Computed values

CdZn4Se4S (space group I-4) | r2SCAN+rVV10 | bulk modulus: 67 GPa
Al15 As4 Cr1 Sb12 (space group R3m, No. 160) | r2SCAN+rVV10 | bulk modulus: 60 GPa
Se5 Si1 Th5 (space group C2/m, No. 12) | DFT-r2SCAN | bulk modulus: 75 GPa
Pr2CuGa3 (space group P6/mmm) | DFT-r2SCAN | bulk modulus: 75 GPa
S1 Sb4 Sc5 (space group R-3m, No. 166) | r2SCAN+rVV10 | bulk modulus: 77 GPa
ScTiNi2Sn2 (space group R3m) | r2SCAN+rVV10 | bulk modulus: 122 GPa
Sr23YbZr4O32 (space group Cmmm) | DFT-r2SCAN | bulk modulus: 93 GPa
Cu16 Hg7 Ru1 S8 Si8 Te24 (space group Cm, No. 8) | r2SCAN+rVV10 | bulk modulus: 61 GPa
La1 Mn1 O6 Sr1 Ta1 (space group Pc, No. 7) | DFT-r2SCAN | bulk modulus: 149 GPa
B3 Co10 Ga1 (space group Fm-3m, No. 225) | DFT-r2SCAN | bulk modulus: 228 GPa
Cd1 Mg16 P16 Sr7 (space group P-3m1, No. 164) | DFT-PBEsol | bulk modulus: 58 GPa
FeIn3 (space group P42/mnm) | r2SCAN+rVV10 | bulk modulus: 70 GPa
NaBa3BiO6 (space group R-3c) | DFT-r2SCAN | bulk modulus: 82 GPa
B4 Sc3 (space group R-3m, No. 166) | r2SCAN+rVV10 | bulk modulus: 140 GPa
Bi23AuTe24Se24 (space group Cm) | r2SCAN+rVV10 | bulk modulus: 27 GPa
Fe4 Si4 Zr3 (space group Immm, No. 71) | r2SCAN+rVV10 | bulk modulus: 155 GPa
Ag1 Ir3 La6 (space group Cm, No. 8) | DFT-r2SCAN | bulk modulus: 34 GPa
As1 Nb1 Si1 (space group P4/nmm, No. 129) | DFT-r2SCAN | bulk modulus: 160 GPa
Na2CuF4 (space group P21/c) | r2SCAN+U+rVV10 | bulk modulus: 60 GPa [measured: bulk modulus = 46.1 GPa (neutron powder diffraction to 5 GPa)]
Ni5 Si3 Th1 (space group Cmcm, No. 63) | DFT-r2SCAN | bulk modulus: 179 GPa
ramsayite (Na<sub>2</sub>Ti<sub>2</sub>Si<sub>2</sub>O<sub>9</sub>) | DFT-r2SCAN | bulk modulus: 110 GPa
CO<sub>2</sub> (carbon dioxide) (space group Cmce, No. 64) | r2SCAN+rVV10 | bulk modulus: 11 GPa [measured: CO2 (I, Pa-3): bulk modulus = 6 GPa (high-pressure phase, zero-pressure value)]
LaZn3Ge (space group I4mm) | DFT-r2SCAN | bulk modulus: 81 GPa
Sc4Ga3Si (space group Pmm2) | DFT-r2SCAN | bulk modulus: 89 GPa